r²SCAN+D3(BJ) run on Cd2SCl2 (P-3m1) finished: V/N = 22.8 Å3/atom
r²SCAN run on GeSiCSn (P3m1) finished: V/N = 18.5 Å3/atom
PET-OMat-S (machine-learned potential) run on aluminum orthoniobate (AlNbO4) (I-4m2), -1% biaxial strain parallel to (001) finished: V/N = 11.8 Å3/atom
HSE06+D3(BJ) run on 1T-tantalum(IV) telluride (P-3m1) finished: V/N = 24.4 Å3/atom; vs experimental value: TaTe2 (C2/m): volume 26.32 Å³/atom (diffraction)
r²SCAN+rVV10 run on TiTe2 (I4/mmm) finished: V/N = 25.4 Å3/atom; vs experimental value: TiTe2 (P-3m1): volume 26.76 Å³/atom (diffraction)
PBEsol run on gallium scandium oxide GaScO3 (R3c) finished: V/N = 10.6 Å3/atom
OFR2 run on RuAl2 (Fm-3m) finished: V/N = 16.4 Å3/atom
r²SCAN-L run on MgCdHg2SeTe3 (Cm) finished: V/N = 33.8 Å3/atom
PET-OMat-S (machine-learned potential) run on ScGe2SbSe5 (Cm) finished: V/N = 25.8 Å3/atom
rev-vdW-DF2 run on In2AlSb3 (Cm) finished: V/N = 26.4 Å3/atom
r²SCAN+SOC run on Nb-Pt compound Nb2Pt (I4/mcm), -0.8% biaxial strain parallel to (001) finished: V/N = 17.5 Å3/atom
HSE06 run on Ni-Pb compound Ni5Pb (R32) (remark: doubtful) finished: V/N = 13.2 Å3/atom
WC run on Sr2Au2PAs (P-6m2) finished: V/N = 23.5 Å3/atom
SevenNet-0 (machine-learned potential) run on Re-Ni compound ReNi2 (Cmcm) finished: V/N = 12.1 Å3/atom
PBEsol run on strontium aluminum niobate (Sr2AlNbO6) (Fm-3m), -1% biaxial strain parallel to (110) finished: V/N = 11.5 Å3/atom
PBEsol run on Na2LaBiSe3S (Pm) finished: V/N = 26.3 Å3/atom
LAK run on Sr-Mg-Sn compound SrMg2Sn2 (I4/mmm), uniaxial strain ∥ [110]: +2.4% finished: V/N = 29.3 Å3/atom
r²SCAN run on zirconium lead oxide Zr3PbO8 (I-42m) finished: V/N = 11.7 Å3/atom
LDA run on zirconium molybdenum sulfide ZrMoS4 (Pm), +1.5% biaxial strain parallel to (001) finished: V/N = 18.6 Å3/atom
PBEsol run on barium strontium tin sulfide Ba3SrSn2S8 (C2) finished: V/N = 28.5 Å3/atom
TM run on ordered Sc0.5Al0.5N (Pmc21), uniaxial strain ∥ [010]: -0.75% finished: V/N = 12.0 Å3/atom
LDA run on Co-Ni-Cu-Sn compound CoNiCuSn (Pmmm) finished: V/N = 12.4 Å3/atom
r²SCAN+rVV10+SOC run on NbVMo4 (Cmmm) finished: V/N = 15.5 Å3/atom
AM05 run on Zr2AuAl3 (R-3m) finished: V/N = 17.4 Å3/atom
rev-vdW-DF2 run on Nb-Au compound Nb7Au (P4/mmm), pressure: 8 GPa finished: V/N = 17.2 Å3/atom
HSE06 run on Ta-Ni-Pt compound Ta6NiPt3 (Amm2), +0.75% biaxial strain parallel to (100) finished: V/N = 16.7 Å3/atom
rev-vdW-DF2 run on ordered GaSb0.75P0.25 (P-43m) finished: V/N = 27.0 Å3/atom
rMS-RPBEl run on Y3SbTe2 (P-3m1) finished: V/N = 29.6 Å3/atom
r²SCAN run on yttrium tungsten oxide Y6WO12 (R-3), uniaxial strain ∥ [0001]: +2.4% finished: V/N = 13.7 Å3/atom; vs experimental value: unstrained Y6WO12 (R-3): volume 13.48 Å³/atom (diffraction)
HSE12 run on GeSiC (Imm2) finished: V/N = 14.1 Å3/atom
PET-OMat-S (machine-learned potential) run on KCoTe2 (R3m) finished: V/N = 26.9 Å3/atom
r²SCAN run on strontium yttrium silicide SrYSi (I4/mmm) finished: V/N = 30.1 Å3/atom